{"formula": "Ge1 Hf1 Ni1", "sg": "F4̄3m", "xc": "GW (G0W0@PBE)", "calculated lowest direct band-gap energy E_dir [eV]": 1.975}
{"formula": "wurtzite AlN", "sg": "P63mc", "case": "+1% biaxial strain in the (0001) plane, other dimensions held", "xc": "GW (G0W0@PBE)", "calculated lowest direct band-gap energy E_dir [eV]": 5.522, "measured": "unstrained AlN (hexagonal, P63mc): band gap = 6.28 eV (0 K)"}
{"formula": "Cd2 S2 Se1 Zn1", "sg": "I4̄m2", "xc": "PBE0@PBE", "calculated lowest direct band-gap energy E_dir [eV]": 2.672}
{"formula": "B3 beryllium sulfide", "xc": "DFT (PBEsol)", "calculated lowest direct band-gap energy E_dir [eV]": 5.548}
{"formula": "RbLuS2", "sg": "R-3m", "case": "on the lattice of KLuS2", "xc": "DFT (PBEsol)", "calculated lowest direct band-gap energy E_dir [eV]": 2.748}
{"formula": "rock-salt strontium selenide", "sg": "Fm3̄m", "case": "at 8 GPa", "xc": "PBEsol0", "calculated lowest direct band-gap energy E_dir [eV]": 4.291, "measured": "SrSe (NaCl type, Fm-3m) at ambient pressure: smallest direct gap = 4.47 eV (single crystal, 2 K, direct gap at X point)"}
{"formula": "As2 Sr1 Zn2", "sg": "P3̄m1", "xc": "DFT (PBEsol)", "calculated lowest direct band-gap energy E_dir [eV]": 0.302}
{"formula": "β-cristobalite SiO2", "sg": "I-42d", "case": "at 2 GPa", "xc": "HSE06@PBE", "calculated lowest direct band-gap energy E_dir [eV]": 8.045, "measured": "SiO2 (P42/mnm) at ambient pressure: optical gap = 8.75 eV (single crystal, 290 K, optical absorption threshold)"}
{"formula": "ScInN2", "sg": "R3m", "case": "+1.5% uniaxial strain along [11-20]", "xc": "DFT (PBEsol)", "calculated lowest direct band-gap energy E_dir [eV]": 1.268}
{"formula": "wurtzite InN", "sg": "P63mc", "case": "-2.4% biaxial strain in the (0001) plane, other dimensions held", "xc": "HSE06+D3(BJ)", "calculated lowest direct band-gap energy E_dir [eV]": 0.839, "measured": "unstrained InN (wurtzite, P63mc): band gap = 0.67 eV (300 K)"}
{"formula": "zircon-type lutetium orthovanadate", "sg": "I4₁/amd", "case": "at 9 GPa", "xc": "optB88-vdW", "calculated lowest direct band-gap energy E_dir [eV]": 2.952, "measured": "LuVO4 (I41/amd) at ambient pressure: band gap = 3.76 eV (optical absorption)"}
{"formula": "cubic sodium selenoantimonate", "case": "(001) plane strained biaxially by +1.5%, remaining dimensions unchanged", "xc": "HSE06@PBE", "calculated lowest direct band-gap energy E_dir [eV]": 2.031}
{"formula": "Al1 As1 In2 P2", "sg": "I4̄m2", "xc": "HSE06@PBE", "calculated lowest direct band-gap energy E_dir [eV]": 1.630}
{"formula": "zircon-type lutetium phosphate", "case": "at 6 GPa", "xc": "PBE+D3", "calculated lowest direct band-gap energy E_dir [eV]": 6.378, "measured": "LuPO4 (I41/amd) at ambient pressure: optical gap = 8.6 eV (host exciton creation energy)"}
{"formula": "cubic SrF2", "sg": "Fm-3m", "case": "at 3 GPa", "xc": "MS2", "calculated lowest direct band-gap energy E_dir [eV]": 7.564}
{"formula": "cubic barium fluoride", "sg": "Fm3̄m", "xc": "GW (G0W0@LDA)", "calculated lowest direct band-gap energy E_dir [eV]": 10.11, "measured": "smallest direct gap = 11.0 eV (far-UV reflectance)"}